Ag2P3 in C2/m by HSE06 → computed band gap 1.02 eV
cubic Co6Pa2C in Fm-3m by revTPSS → net moment 0.00 μB per atom
Ti3CBi in Cmcm by Ziman's formula (on r2SCAN's electron-phonon coupling, with PBEsol's spin-orbit correction) → rise of the phonon-limited resistivity with temperature at 300 K in r2SCAN, with any correction for spin-orbit coupling 0.385 % per K
La2Pd15Au2 in R-3m by r2SCAN → energy of formation -0.38 eV per atom
Sr2CuN2 in I4/mmm by r2SCAN (remark: the magnetic order is undecided) → largest atomic moment 0.28 μB, magnetisation 0.13 T, size of the spin polarisation at Fermi level 99 %, lead of parallel spins over the best other order 4 meV per magnetic atom
Li2CdI4 in Pnma by the Bethe-Salpeter equation (on r2SCAN's bands) → binding energy of the lowest singlet exciton by the Bethe-Salpeter equation 0.494 eV, height of the first bright exciton above the lowest singlet 0.000 meV, separation of the lowest singlet from the first that isn't dark 0.000 meV, total oscillator strength of the first bright exciton 0.83 per nm³, best-polarised oscillator strength of the first bright exciton 2.5 per nm³
triclinic Ti2CaS4 in P-1 by r2SCAN → largest atomic moment 0.70 μB, magnetisation 0.00 T, size of the spin polarisation at Fermi level 0.00 %, lead of parallel spins over the best other order -11 meV per magnetic atom
tetragonal PbSc in I41/amd by r2SCAN → volume 24.2 Å³ per atom
nickeline (NiAs) in P63/mmc by r2SCAN → density 7.88 g/cm³, energy above competing phases 7 meV/atom, cohesive energy 4.04 eV/atom, states at Fermi level 0.46 per eV per atom [experiment: density 7.8 g/cm³ (niccolite)]
LaWN3 in R3c, (02-21) surface by r2SCAN+rVV10 → surface energy 1.75 J/m²
tetragonal Mn5Sr5O13 in P4/m by r2SCAN+U → largest atomic moment 3.20 μB, magnetisation 0.00 T, lead of parallel spins over the best other order -24 meV per magnetic atom
tetragonal Ni4Fe3H in I4/mmm by r2SCAN → energy of formation -0.05 eV per atom
hexagonal lanthanum heptatantalate (LaTa7O19) in P-6c2 by HSE06 → volume 12.5 Å³ per atom
orthorhombic SnCoMn2 in Imm2 by r2SCAN → net moment 0.00 μB per atom [experiment: SnCoMn2 (F-43m): saturation moment per atom 0.745 μB (polycrystal, 5 K, SQUID)]
chalcopyrite copper gallium sulfide by HSE06 → energy of formation -0.73 eV per atom
rhombohedral Sb3AsTe6 in R3m, (0001) surface plane by r2SCAN+D4 → surface energy 0.14 J/m²
triclinic V2Li6O7 in P-1 by HSE06 → computed band gap 2.97 eV
ZnSiAsP in I212121 by HSEsol → electronic permittivity 9.62, lowest optical vibration at Γ 91 cm⁻¹, highest vibration at Γ, with the longitudinal shift 501 cm⁻¹
Dy2Fe3Ni in R-3m, wavelength: 633, thickness: 10 by r2SCAN, for the best-conducting or the mean polarisation (remark: above a zero of ε1 at 0.53 eV that is too damped to count) → energy of the lowest plasmon for the best-conducting or the mean polarisation 14.70 eV
brownmillerite-type Fe2Sr2O5 in Ima2 by r2SCAN+U → density 4.98 g/cm³, energy above competing phases -17 meV/atom
orthorhombic Nb2ZrC2 in Immm by r2SCAN → density 7.06 g/cm³, energy above competing phases 14 meV/atom, cohesive energy 7.50 eV/atom, states at Fermi level 0.29 per eV per atom
trigonal Ta2FeBa3O9 in P-3m1 by r2SCAN+U → density 7.77 g/cm³, energy above competing phases -30 meV/atom
monoclinic TiCr2Se4 in C2/m by r2SCAN → net moment 1.14 μB per atom
cubic perovskite lanthanum aluminate by r2SCANh → net moment 0.00 μB per atom